First-principles data

crystal, space group, case, expt., functional, remark, result
bcc indium metal, -, +1% axial strain in the [111] direction, unstrained In (I4/mmm): volume 25.49 Å³/atom (diffraction), BLYP, -, atomic volume 31.4 Å^3/atom
Ga2AlAs3, No. 156, (0001)-plane biaxial strain: -2.25%, -, DFT (PBEsol), -, cell length a 3.919 Å; c lattice constant 19.84 Å; ρ 4.922 g/cm³; mean distance to the closest neighbouring atom 2.420 Å; shortest Al–neighbor distance in the first coordination shell 2.421 Å; longest Al–X distance (X = first-shell neighbor) 2.456 Å
Hf2V, No. 164, (0001)-plane biaxial strain: +2%, -, SevenNet-0 (machine-learned potential), doubtful: it relaxed to a cell whose proportions differ from the given one's by over 8%, atomic volume 19.8 Å^3/atom
AgZn, Fd-3m, -, -, DFT (PBEsol), -, ρ 9.351 g/cm³; mean distance to the closest neighbouring atom 2.714 Å; cell length a 6.267 Å; average nearest-neighbor distance at the 8-coordinate Zn site 2.714 Å
TiAl3O6, No. 146, (0001)-plane biaxial strain: +2.25%, -, r2SCAN meta-GGA, -, magnetic moment 0.10 μB per atom
ZrTi3O8, No. 115, (110)-plane biaxial strain: -1.2%, -, r2SCAN meta-GGA, -, atomic volume 12.0 Å^3/atom
InBPAs, No. 160, -, -, DFT-LDA, -, formation energy -0.01 eV per atom
MgZnO2, No. 160, "+2% biaxial strain parallel to (10-10), zero out-of-plane strain", -, PET-MAD-S 1.6 (machine-learned potential), -, energy difference ΔE with respect to the unstrained lattice 8.695 meV atom⁻¹; mean in-plane stress σ∥ (positive = tensile) 5.703 GPa
calcium zirconium oxide, No. 156, (0001)-plane biaxial strain: +2%, -, LDA (VWN), -, computed band gap 3.54 eV
rock-salt titanium mononitride, -, -, -, DFT (PBE), -, density of electronic states g(E) within roughly 0.2 eV on either side of the Fermi level 0.407 states/eV per atom; mean Fermi velocity ⟨vF⟩ 7.264 10⁵ m/s
PtNiCu2, C2/m, at 4.5 GPa, -, EAM (force field), -, atomic volume 11.4 Å^3/atom
PtRhCu2, No. 160, at the lattice parameters of PtNiCu2, -, DFT (PBEsol), -, density of electronic states g(E) within roughly 0.2 eV on either side of the Fermi level 1.001 states/eV per atom; mean Fermi velocity ⟨vF⟩ 3.548 10⁵ m/s
spinel Y2ZnSe4, -, -, -, DFT (PBE), -, lowest Γ-point phonon frequency excluding acoustic modes (imaginary reported as negative) 48.51 cm-1
NbW2S6, -, "atomically thin sheet, +1.2% uniaxial strain along the shortest lattice vector", -, DFT-LDA, -, cell length a 3.225 Å; unit-cell edge length b 16.53 Å; mean distance to the closest neighbouring atom 2.387 Å; thickness between the outermost atoms 3.097 Å; shortest Nb–neighbor distance in the first coordination shell 2.424 Å; longest Nb–X distance (X = first-shell neighbor) 2.444 Å
HfPtS4, No. 10, -3% axial strain in the [001] direction, -, MACE-MPA-0+D3(BJ) (machine-learned potential), -, lowest Γ-point phonon frequency excluding acoustic modes (imaginary reported as negative) 39.18 cm-1
ZrMo3N4, No. 164, sheared by +1.12% between the [1-100] and [0001] axes, -, r2SCAN meta-GGA, -, mean distance to the closest neighbouring atom 2.176 Å; shortest Mo–neighbor distance in the first coordination shell 2.157 Å; longest Mo–X distance (X = first-shell neighbor) 2.211 Å
SrEu, No. 65, sheared by +3% between the [010] and [001] axes, -, DFT (PBEsol), -, mean distance to the closest neighbouring atom 3.877 Å; shortest Sr–neighbor distance in the first coordination shell 3.877 Å; longest Sr–X distance (X = first-shell neighbor) 3.884 Å
PbB2CGe, No. 46, P = 6 GPa, -, DFT (PBEsol), -, atomic volume 14.5 Å^3/atom
Ta2MoCN2, No. 187, -, -, PET-OMat-S (machine-learned potential), -, arithmetic mean of the Voigt and Reuss shear moduli 186.6 GPa; E_VRH 470.6 GPa; elastic tensor component C11 573.6 GPa; elastic tensor component C12 189.1 GPa; elastic tensor component C13 193.9 GPa; elastic tensor component C33 660.5 GPa
InFeO3, R32, +3% uniaxial strain along [0001], -, DFT (PBE), -, magnetic moment 0.00 μB per atom
AgInSTe, No. 24, -0.75% axial strain in the [010] direction, -, PBE+D3, -, atomic volume 28.6 Å^3/atom
BiTaO4, I41/a, -, -, DFT (PBE), -, relative energy E_rel (reference: Cmmm structure) -100.0 meV atom⁻¹
InGa3As2Sb2, No. 156, (0001)-plane biaxial strain: +2.4%, -, DFT (PBE), without LO-TO splitting, top zone-centre optical mode 229 cm-1
SiGe, No. 194, -, -, SCAN, -, formation energy 0.44 eV per atom
Li2VOF4, No. 63, -, -, PBE+U, -, formation energy -3.05 eV per atom
WRuO4, No. 65, -, -, DFT (PBEsol), -, longest Ru–X distance (X = first-shell neighbor) 2.013 Å
PbSiGeC, No. 160, -, -, PW91, -, atomic volume 20.5 Å^3/atom
NiCuAl2, Imm2, +1% uniaxial strain along [001], -, DFT (PBEsol), -, longest Ni–X distance (X = first-shell neighbor) 2.816 Å
HfSnS2Se2, P3m1, -, -, HSE03, -, computed band gap 1.16 eV
rock-salt SnTe, Fm-3m, +0.8% uniaxial strain along [110], -, DFT-LDA, -, energy difference ΔE with respect to the unstrained lattice 0.334 meV atom⁻¹; longitudinal stress in uniaxial tension (+) or compression (−) 0.389 GPa
AuAgZn6, No. 166, P = 2.5 GPa, -, DFT (PBEsol), -, atomic volume 14.0 Å^3/atom
AgBiV2O7, No. 5, -, -, PET-OMAD-S (machine-learned potential), -, bulk modulus K 55 GPa